Simulation summary

With DFT (PBE), we obtain for a nanosheet of HfSe4Sn (constrained to the HfSnS4 lattice) an average nearest-neighbor distance of 2.677 Å, a geometric thickness (center to center of the outermost atoms) of 3.299 Å and an average of the 3 shortest interatomic distances from the Se site of 2.695 Å.
With HSE06 hybrid DFT, we obtain for BiSb7Te12 (#160) ((0001) plane strained biaxially by -1%) a computed band gap Eg of 0.20 eV.
With DFT (PBEsol), we obtain for AlLa2O6Sc (#127) (remark: doubtful) a hole effective mass mh* harmonically averaged over directions of 0.956 m_e.
With rev-vdW-DF2, we obtain for Hg3In2S6 (#156) (uniaxially strained by +3% along [11-20], zero transverse strain) an elastic strain energy of 4.557 meV per atom and a uniaxial stress σ (positive in tension) of 1.991 GPa.
With MACE-MPA-0 (machine-learned potential), we obtain for PbS3Ti (#38) an enthalpy of formation of -0.85 eV per atom.
With DFT (PBE), we obtain for Co2O4Ru (#74) a distance from cobalt to the furthest atom in its first coordination sphere of 1.959 Å.
With HSE06@PBE, we obtain for a nanosheet of molybdenum diselenide (MoSe2) a conduction band minimum below the vacuum level of 3.33 eV.
Calculations on N4Ti3Zr (#74) with r2SCAN meta-GGA (remark: doubtful: it includes the strain energy of another functional's geometry) yield an energy relative to the ordered P4/mmm structure of 0.667 meV per atom.
Calculations on O9Pb3TiZr2 (#6) with WC yield an atomic volume of 13.9 Å3/atom.
With DFT (PBEsol), we obtain for B27 titanium monosilicide (uniaxial [010] strain of -0.5%) a lowest zone-center optical phonon frequency (negative if imaginary) of 170.3 cm⁻¹.
With DFT (PBE), we obtain for cubic BaTiO3 (Pm-3m) an atomic volume of 13.1 Å3/atom. Experiment gives it a volume of 12.86 Å³/atom (diffraction).
With DFT (PBEsol), we obtain for Ga2PSb (P-4m2) (on the lattice of Ga2AsSb) a lowest zone-center optical phonon frequency (negative if imaginary) of 72.32 cm⁻¹.
Calculations on AsGa2N (#115) (under +3.38% shear between [100] and [001]) with DFT (PBEsol) yield a lowest zone-center optical phonon frequency (negative if imaginary) of 100.3 cm⁻¹.
With DFT-LDA, we obtain for hexagonal delafossite CuO2Y (at a pressure of 9 GPa) (remark: doubtful) a hole effective mass mh* harmonically averaged over directions of 1.696 m_e.
With DFT (PBE), we obtain for GeO8Si2Zr (#156) a hole effective mass mh* harmonically averaged over directions of 1.864 m_e.
Calculations on KAlTe2 (I4/mcm) (+1% biaxial strain in the (001) plane) with DFT (PBEsol) yield an εs of 9.9.
With vdW-DF-cx, we obtain for sodium germanate (Na2GeO3) (#36) a computed band gap Eg of 3.26 eV.
With Stillinger-Weber (force field), we obtain for Cd2SSe (#156) an energy relative to the ordered Pmc21 structure of 3.191 meV per atom.
Calculations on Al3AsP2 (#156) with MS2 yield a hole effective mass mh* harmonically averaged over directions of 0.355 m_e.
With PET-OMat-S (machine-learned potential), we obtain for GeSn (#216) an atomic volume of 30.0 Å3/atom.
Calculations on Fe4PbSi3 (#146) with PET-OMat-S (machine-learned potential) yield an atomic volume of 13.1 Å3/atom.
With AM05, we obtain for LaScO3 (P-3m1) an effective mass of electrons of 1.69 m_e.
Calculations on a nanosheet of HfSe2SnTe2 with DFT-LDA (remark: doubtful) yield a work function of 5.40 eV.
With PBE+D3(BJ), we obtain for Br4CaCd (#10) an atomic volume of 30.4 Å3/atom.
With DFT (PBEsol), we obtain for HfSi4TaTi2 (#47) an atomic volume of 15.2 Å3/atom.
With r2SCAN meta-GGA, we obtain for Cd5MnS5Se (#156) (at a pressure of 0.5 GPa) an effective mass of electrons of 0.15 m_e.
Calculations on Ba3O4Sr (#221) with r2SCAN+rVV10 yield a computed band gap Eg of 2.41 eV.
With PW91, we obtain for AuNiSeTe (R3m) (at 12 GPa) (remark: doubtful: the average over energy may be far from the value at the Fermi level itself, and can even change the other way) a DOS near EF (about ±0.2 eV) of 0.536 states/eV per atom.
With DFT (PBE), we obtain for SiO2 (P6222) an atomic volume of 14.0 Å3/atom. As measured, it has a volume of 13.23 Å³/atom (diffraction).
Calculations on a nanosheet of NbTe4W with DFT (PBEsol) yield a work function of 4.99 eV.
Calculations on BaGa4Ti (#191) with PET-OMat-S (machine-learned potential) (remark: without LO-TO splitting) yield a highest Γ-point phonon frequency of 229 cm⁻¹.
With DFT-LDA, we obtain for a sheet of Zr2SnPtSe8 (-1.6% uniaxial strain along a shortest lattice vector) a cell parameter a of 7.400 Å, a cell length b of 12.54 Å, an average nearest-neighbor distance of 2.560 Å, a geometric thickness (center to center of the outermost atoms) of 3.242 Å, a shortest bond length from Pt to its first coordination sphere of 2.503 Å and a distance from platinum to the furthest atom in its first coordination sphere of 2.543 Å.